Simulation summary

WZ indium(III) phosphide, +1.6% axial strain along [11̄00] at fixed cross-section; GFN1-xTB (tight binding); energy relative to the unstrained structure 2.156 meV atom⁻¹; longitudinal stress in uniaxial tension (+) or compression (−) 1.614 GPa
ordered Sn₀.₁₂₅Ge₀.₂₅Si₀.₆₂₅ [No. 156], under biaxial strain of +1.6% in the (0001) plane; rev-vdW-DF2; atomic volume 23.4 Å³/atom
HfNbV2O8 [P2]; CHGNet 0.3.0 (machine-learned potential); atomic volume 12.8 Å³/atom
Na₂KTe₃ [No. 189]; SevenNet-l3i5 (machine-learned potential); atomic volume 36.9 Å³/atom
ZrNbSe₂Te₂ [No. 10]; SevenNet-l3i5 (machine-learned potential); lowest optical phonon frequency at Γ (imaginary shown as negative) 35.78 1/cm
SnGe2Te3 [P4/mmm]; DFT-PBE; atomic volume 29.4 Å³/atom
ZrTa₂C₃ [No. 164]; LAK; DOS within ~0.4 eV of E_F 0.259 states/eV per atom
ordered WGe₀.₅Si₁.₅ [No. 10], under +2.25% shear between [001] and [010]; PET-OMat-S (machine-learned potential); energy relative to the unstrained structure 2.522 meV atom⁻¹; shearing stress 2.554 GPa
PbO-type iron monotelluride; rVV10; lowest optical phonon frequency at Γ (imaginary shown as negative) 83.44 1/cm
SnGe₄SeTe₄ [No. 8]; DFT-r2SCAN; CBM effective mass 0.24 m0
anatase HfO2 [I41/amd]; revPBE; calculated direct band gap 4.608 eV [expt.: HfO2 (monoclinic, P21/c): smallest direct gap 5.61 eV (powder, 300 K, diffuse reflectance)]
InGa₄AlN₆ [No. 156]; DFT-PBE; a-axis length 3.259 Å; length of lattice vector c 15.99 Å; crystal density 5.698 g/cc; average nearest-neighbor distance 1.967 Å
B2NP [P-6m2]; r2SCAN+rVV10; CBM effective mass 0.24 m0
WZrS3Se [P3m1]; PBE+D3(BJ); crystal density 6.266 g/cc; average nearest-neighbor distance 2.518 Å; a-axis length 3.348 Å; length of lattice vector c 24.58 Å; average nearest-neighbor distance at the 6-coordinate Zr site 2.584 Å
WMo₂N₃ [No. 187], under biaxial strain of -1% in the (112̄0) plane; DFT-r2SCAN; (112̄0) out-of-plane strain 0.752 %
RbCrW₂O₈ [No. 164]; PBE+U; atomic volume 18.9 Å³/atom
Ag₂In₂SeTe₃ [No. 1]; HSEsol; calculated electronic band gap 0.78 eV
TiCd [Pm-3m]; DFT-r2SCAN; formation energy per atom 0.06 eV per atom
α-sodium metaaluminate; DFT-PBE; B_0 133 GPa
Ni₄Pb₂O₉F₂ [No. 12]; PBE+U; calculated k-mesh bandgap (can be wider than the actual bandgap, values under 0.1 eV given as 0) 0.00 eV
W₂Hf₂SeTe₇ [No. 156]; rev-vdW-DF2; crystal density 8.752 g/cc; average nearest-neighbor distance 2.786 Å; a-axis length 3.641 Å; average nearest-neighbor distance at the 6-coordinate Hf site 2.862 Å
Li₈SiGeO₈ [No. 38], +1% axial strain along [010] at fixed cross-section; DFT-PBE; average nearest-neighbor distance 1.828 Å; smallest first-neighbour distance of germanium 1.784 Å; longest center-to-vertex distance in the Ge coordination polyhedron 1.793 Å
LuMn₄Si₂ [No. 136]; DFT-PBE; largest on-site spin moment 0.000 Bohr magnetons
Ba₃Ti₂ZrO₉ [No. 38]; DFT-PBE; formation energy per atom -3.18 eV per atom
Ba₂Co₆P₅ [No. 139]; DFT-PBE; largest on-site spin moment 0.120 Bohr magnetons
ordered Sn₀.₂Si₀.₈ [No. 166]; DFT-PBE (remark: doubtful: the gap is so narrow that the bands may be crossed or inverted); calculated direct band gap 0.239 eV
silicon dioxide (SiO₂) [No. 63], under biaxial strain of -0.5% in the (100) plane; DFT-r2SCAN; CBM effective mass 0.63 m0 [expt.: SiO2 (amorphous): electron mass 0.5 m_e (film, tunnelling effective mass, thermally grown thin oxide, Fowler-Nordheim tunnelling)]
TiSnS₄ [No. 164], +2.4% biaxial strain parallel to (0001), zero out-of-plane strain; PBE+D3(BJ); average nearest-neighbor distance 2.520 Å; smallest first-neighbour distance of sulfur 2.471 Å; longest center-to-vertex distance in the S coordination polyhedron 2.569 Å
TiVO₄ [No. 47]; DFT-PBEsol; DOS within ~0.4 eV of E_F 0.396 states/eV per atom; spin polarization near the Fermi level 89.07 %; largest on-site spin moment 0.814 Bohr magnetons
HfNbN₂ [No. 123], +2% uniaxial strain parallel to [100]; TPSS; DOS within ~0.2 eV of E_F 0.430 states/eV per atom
theta-tantalum mononitride, under biaxial strain of -1.5% in the (0001) plane; SevenNet-0 (machine-learned potential); energy relative to the unstrained structure 9.049 meV atom⁻¹; mean biaxial stress (tension positive) -9.026 GPa
GaAsP2Se6 [P21]; PET-OMat-S (machine-learned potential); G_VRH 6.81 GPa; VRH Young's modulus 16.21 GPa; polycrystalline Poisson's ratio ν (Hill average) 0.190; longitudinal sound speed in the polycrystalline material 2.090 km s⁻¹; transverse acoustic velocity v_T in polycrystalline form 1.293 km s⁻¹; Debye temperature Θ_D from the average sound velocity 140.2 K